RuMo (P-6m2), (11-20)-oriented surface, 6.8 Å thick film / r2SCAN+SOC (remark: doubtful: it includes the strain energy of another functional's geometry) / surface energy: 2.8 J/m²
InNiPdSb, slab model of the (100) surface, ≈7-Å-thick layer with the outermost In substituted by Ga, indices in the ordered crystal's lattice basis / GGA-PBEsol / work function: 4.6 eV
MoPt2-type Pt2V, (010)-oriented surface, 9.6 Å thick film / GGA-PBE / density of states within about 0.2 eV of the Fermi level: 1.202 states/eV per atom
InNa3 (I4/mmm), (100)-oriented surface, 4.8 Å thick film / GGA-PBEsol / mean distance to the nearest neighbour: 3.252 Å / distance between the film's outermost nuclei: 3.931 Å / shortest distance between two atoms: 3.206 Å
Pt (Fm-3m), (001) surface, 3.9 Å film / EAM (force field) / surface energy: 1.6 J/m²; vs experimental value: Pt (Fm-3m): mean surface energy 2.28 J/m² (solid at melting point)
Ga2TeSe (P3m1), 2D sheet, thickness of 4 layers / r2SCAN+D3(BJ) / computed band gap: 0.6 eV; vs experimental value: GaTe0.5Se0.5 (alloy, monoclinic, C2/m): band gap 1.8 eV (nanostructure, photoluminescence)
CdMg3O4 (C2/m) / PBE0@PBE / computed band gap: 4.4 eV
CoAgAl (P3m1), (11-20) surface, 5.6 Å film / GGA-PBE / density of states within about 0.2 eV of the Fermi level: 0.865 states/eV per atom / spin polarisation near the Fermi level: -55.04 % / largest spin moment on one atom: 1.564 μB
Sn2AsI (R-3m) / PET-MAD-S 1.6 (machine-learned potential) / shear modulus (Hill average): 16.92 GPa / Young's modulus (Hill average): 43.97 GPa / elastic constant C11: 59.90 GPa / elastic constant C12: 21.15 GPa / elastic constant C13: 28.42 GPa / elastic constant C33: 53.11 GPa
MgHf2O5 (Cmcm), (001) surface, 10.5 Å film / r²SCAN / computed band gap: 4.2 eV
Sc2InAl3N6 (Amm2), neutral N vacancy (site 5 of 6), 24-atom cell, from the pure elements / GGA-PBEsol (remark: doubtful: it includes the strain energy of another functional's geometry) / formation energy: 3.3 eV
AlGa4P3As2 (Cm), neutral vacant phosphorus site (Vac_{P}) (next to 2 Al and 2 Ga), 30-atom supercell / PBE+D3(BJ) (remark: doubtful: the moment doesn't fit the electron count, so bands are partly filled on this k-mesh) / net spin moment of the cell: 0.768 μB / largest spin moment on one atom: 0.071 μB
Ti2SeS (Imm2) / GGA-PBE / formation energy: -1.3 eV per atom
Mo2WS6 (Cm), 2D sheet, thickness of 2 layers / GGA-PBE (remark: doubtful) / ionization energy: 5.2 eV
HgZnCd4Mg2Te8 (Imm2) / DFT-LDA (remark: doubtful: it includes the strain energy of another functional's geometry) / formation energy: -0.4 eV per atom
Zr4C3N (R-3m), (11-20) surface, 6.6 Å film / r²SCAN / density of states within about 0.2 eV of the Fermi level: 0.341 states/eV per atom
Pt2Zr2SeS7, 2D sheet / HSE06@PBE (remark: doubtful) / electron affinity: 5.0 eV
ZnGaAlO4 (Imma) / GGA-PBEsol / density: 5.401 g/cm³ / mean distance to the nearest neighbour: 1.937 Å / lattice constant a: 5.772 Å / lattice constant b: 5.847 Å / lattice constant c: 8.238 Å / mean distance from Ga to its 6 nearest neighbours: 1.988 Å
magnesium iodide, copper at the magnesium position (Cu_{Mg}) in a sheet, 1-in-12 replacement / HSE06+D3(BJ) / ionization energy: 6.8 eV
Ge2SbGaTe5 (P3m1), neutral Ge vacancy (site 1 of 2), 36-atom cell, from the pure elements / DFT-LDA (remark: doubtful: it includes the strain energy of another functional's geometry) / formation energy: 1.1 eV
HfZrGeTiO8 (I-4), niobium at the hafnium position (Nb_{Hf}), 1-in-4 replacement / r²SCAN / net spin moment of the cell: 1 μB / largest spin moment on one atom: 0.542 μB
Sc6GaTe2 (P-62m), neutral Sc vacancy (12-fold site), 27-atom cell / r²SCAN / density of states within about 0.4 eV of the Fermi level: 0.929 states/eV per atom
ruthenium, slab model of the (0001) surface, t ≈ 8 Å, outermost Ru atoms replaced with Ir / GGA-PBEsol / density of states within about 0.2 eV of the Fermi level: 0.898 states/eV per atom
MoTaSe4 (P-6m2), sulfur at the selenium position (S_{Se}) (next to 3 Mo), 1-in-16 replacement / rev-vdW-DF2 / lattice constant a: 3.368 Å / lattice constant c: 12.90 Å / mean distance from the doped site to its 3 nearest neighbours: 2.430 Å / change in volume per atom: -0.791 %
NbWMoC3 (P3m1), N substituting for C (next to 3 Mo and 3 Nb), 1 in 12 / rev-vdW-DF2 (remark: doubtful: it includes the strain energy of another functional's geometry) / substitution energy: -2.0 eV
Al3Co3Ti2 (R3m), (11-20)-oriented surface, 4.1 Å thick film / GGA-PBEsol / surface energy: 1.7 J/m²
AgCu2Sn (Cmcm), (001) surface, 8.8 Å film / DFT-LDA / density of states within about 0.2 eV of the Fermi level: 0.295 states/eV per atom
cubic strontium titanate (Pm-3m), vanadium at the titanium position, doped with 12.5% vanadium / GGA-PBEsol / computed widest gap near the Fermi level: 1.411 eV / computed gap between filled and empty levels: 0.000 eV; vs experimental value: undoped SrTiO3 (perovskite, Pm-3m): band gap 3.3 eV
HCdOCl (P63mc), Br substituting for Cl, 1 in 8 / GGA-PBEsol (remark: doubtful: it includes the strain energy of another functional's geometry) / substitution energy: 0.3 eV
Ga2SeS (P63mc) / PBE+D3(BJ) / volume: 23 Å³ per atom
orthorhombic PtSi (Pnma), neutral H interstitial, 32-atom cell, Si-rich / GGA-PBE / formation energy: 1.6 eV
epsilon-indium monoselenide, neutral antisite selenium on the indium sublattice (Se_{In}) (site 2 of 2), (0001) biaxial strain ε = +2%, 32-atom cell, Se-rich limit / PBE+D3(BJ) / formation energy: 1.3 eV